{"formula": "La2MnSiO6", "sg": "P4/mmm, tetragonal", "xc": "MACE-MPA-0 (machine-learned potential)", "lowest optical phonon at the zone centre (negative if imaginary) [cm⁻¹]": -284.5}
{"formula": "RuB4", "sg": "Pnnm, orthorhombic", "xc": "DFT-PBE", "lattice constant a [Å]": 4.756, "lattice constant b [Å]": 5.540, "lattice constant c [Å]": 3.130, "density [g/cm³]": 5.811, "mean distance to the nearest neighbour [Å]": 1.803, "shortest distance from B to its first shell of neighbours [Å]": 1.727}
{"formula": "Heusler LiIrGa2", "case": "(001) plane strained biaxially by +1.5%", "xc": "SevenNet-0 (machine-learned potential)", "volume [Å³/atom]": 14, "measured": "unstrained LiIrGa2 (Fm-3m): volume = 13.53 Å³/atom (diffraction)"}
{"formula": "TiBiFe2O6", "sg": "R3, rhombohedral", "case": "-2.25% [0001] uniaxial strain, lateral dimensions fixed", "xc": "DFT-PBEsol", "remark": "not the ground state", "density of states within about 0.2 eV of the Fermi level [states/eV per atom]": 0.582, "spin polarisation near the Fermi level [%]": -95.32, "largest spin moment on one atom [μB]": 3.787, "energy relative to the unstrained cell [meV/atom]": 3.689, "uniaxial stress, positive in tension [GPa]": -4.191}
{"formula": "B1 ZnO", "case": "(001) plane strained biaxially by -0.5%", "xc": "DFT-HSE06", "remark": "doubtful: it includes the strain energy of another functional's geometry", "energy relative to the unstrained cell [meV/atom]": 0.496}
{"formula": "BiSbTe3", "sg": "P2/m, monoclinic", "case": "+3% [010] uniaxial strain, lateral dimensions fixed", "xc": "PBE+D3(BJ)", "remark": "doubtful", "energy relative to the unstrained cell [meV/atom]": 6.183}
{"formula": "Ni5Ge3", "sg": "C2/c, monoclinic", "case": "at 10 GPa", "xc": "DFT-PBEsol", "volume [Å³/atom]": 11}
{"formula": "CoRh2Ni3Al6", "sg": "Pmm2", "xc": "DFT-PBEsol", "density of states within about 0.4 eV of the Fermi level [states/eV per atom]": 0.496, "spin polarisation near the Fermi level [%]": -0.90, "largest spin moment on one atom [μB]": 0.353}
{"formula": "EuFe4Sn2", "sg": "Pnnm, orthorhombic", "xc": "PBE+U", "largest spin moment on one atom [μB]": 6.750}
{"formula": "BiAsSTe2", "case": "two-dimensional crystal, cell parameters taken from BiSbSTe2", "xc": "DFT (LDA)", "calculated band gap [eV]": 0.7}
{"formula": "ordered Sn0.3Si0.7", "sg": "R3m, rhombohedral", "xc": "PET-OMAD-S (machine-learned potential)", "formation energy [eV/atom]": 0.1}
{"formula": "Mn2FeCo9", "sg": "P4/mmm, tetragonal", "xc": "MEAM (force field)", "volume [Å³/atom]": 11}
{"formula": "BAs", "case": "two-dimensional crystal", "xc": "HSEsol", "calculated smallest direct gap [eV]": 1.185}
{"formula": "IrInAs", "sg": "F-43m, cubic", "xc": "PET-MAD-S 1.6 (machine-learned potential)", "longitudinal speed of sound in a polycrystal [km/s]": 3.708, "transverse speed of sound in a polycrystal [km/s]": 1.196, "elastic Debye temperature [K]": 150.2}
{"formula": "Nb2O5", "sg": "Pbam, orthorhombic", "xc": "HSE06@PBE", "calculated smallest direct gap [eV]": 4.431, "measured": "Nb2O5 (orthorhombic, Pbam): band gap = 3.5 eV"}
{"formula": "Sn4S2SeTe", "sg": "Pm", "case": "-1.5% biaxial strain in the (001) plane, other dimensions held", "xc": "HSE06@PBE", "calculated band gap [eV]": 0.5}